r2SCAN meta-GGA run on O3TbV (space group Pnma, orthorhombic) finished: cell volume per atom = 11.3 Å³ per atom
r2SCAN+rVV10 run on Al2H2Mn3O12Si (space group P2/m, monoclinic) finished: cell volume per atom = 8.0 Å³ per atom
r2SCAN meta-GGA run on NbPO5 (space group Ima2) finished: cell volume per atom = 11.1 Å³ per atom [experimental value: NbPO5 (P4/n): volume = 11.97 Å³/atom (298 K, diffraction)]
r2SCAN meta-GGA run on Co3GaC (space group Pm-3m) finished: cell volume per atom = 10.4 Å³ per atom